Simulation summary

According to LDA, Bi2OS2 [P4/nmm] (+4.5% shear strain between [001] and [100]) has a calculated band gap of 0.7 eV. Experiment gives unstrained Bi2OS2 (tetragonal layered, CeOBiS2 type, P4/nmm) a band gap of 0.99 eV (powder, diffuse reflectance).

At the HSE06 level, Mg3Hg3Se4Te2 [P3m1] shows a calculated band gap of 0.4 eV.

According to HSE06, Cd4SeTe3 [Cmmm] has a calculated band gap of 0.0 eV.

According to r2SCAN, Ba3Sn8Sr [Pmn2_1] has a calculated band gap of 0.3 eV.